Calculated properties

[GGA-PBEsol] ZrHfN2 (P4/mmm): ⟨ρλ⟩ (orientational average) = 6.504 10⁻¹⁶ Ω m², basal-plane resistivity scaling figure of merit (ρ_0λ) = 6.541 10⁻¹⁶ Ω m², ρλ figure of merit for c-axis transport = 6.429 10⁻¹⁶ Ω m², ν_VRH = 0.253, polycrystalline P-wave velocity = 6.825 km s⁻¹, transverse acoustic velocity v_T in polycrystalline form = 3.927 km s⁻¹
[rSCAN] half-Heusler yttrium platinum antimonide: atomic volume = 23.8 A^3/atom; vs measured: volume 23.05 Å³/atom (diffraction)
[SevenNet-0 (machine-learned potential)] AgBaAs (P-6m2): atomic volume = 29.0 A^3/atom; vs measured: AgBaAs (P63/mmc): volume 27.32 Å³/atom (diffraction)
[PET-OMAD-S (machine-learned potential)] Ti3YN4 (Pm-3m): transverse acoustic velocity v_T in polycrystalline form = 5.407 km s⁻¹, θ_D from the mean sound velocity = 812.4 K
[vdW-DF-cx] L10 AuCu (P4/mmm): average DOS within approximately ±0.2 eV of the Fermi level = 0.301 states/eV per atom, avg. Fermi velocity v_F = 9.835 10⁵ m/s
[GGA-PBEsol] calcite-type zinc(II) carbonate, under 2.5 GPa: bulk elastic modulus = 144 GPa; vs measured: ZnCO3 (R-3c) at ambient pressure: bulk modulus 124 GPa (compression equation of state)
[LDA] sodium indate (R-3m) (remark: doubtful): orientationally averaged effective hole mass (harmonic average) = 1.310 mₑ
[LDA] B2NP (P-4m2), -1% strain applied along the [001] axis: elastic strain energy = 1.238 meV per atom, uniaxial stress (tension positive) = -4.653 GPa
[r²SCAN] AlGa2P2As (I-4m2) (remark: doubtful): electron band mass = 0.36 mₑ
[GGA-PBEsol] Sc2GaN3 (Immm): transverse acoustic velocity v_T in polycrystalline form = 4.947 km s⁻¹, θ_D from the mean sound velocity = 743.6 K
[PET-OMAD-S (machine-learned potential)] AlNb2C MAX phase (P6_3/mmc): atomic volume = 14.3 A^3/atom
[PET-OMAD-S (machine-learned potential)] wurtzite gallium(III) antimonide (P6_3mc): Voigt–Reuss–Hill shear modulus = 26.39 GPa, polycrystalline Young's modulus (Hill) = 66.85 GPa, elastic constant C11 = 85.10 GPa, elastic constant C12 = 34.03 GPa, elastic constant C13 = 22.76 GPa, elastic constant C33 = 99.86 GPa; vs measured: GaSb (phase not stated): shear modulus 34.2 GPa (isotropic average); GaSb (zincblende, F-43m): Young's modulus 88 GPa (isotropic polycrystal average)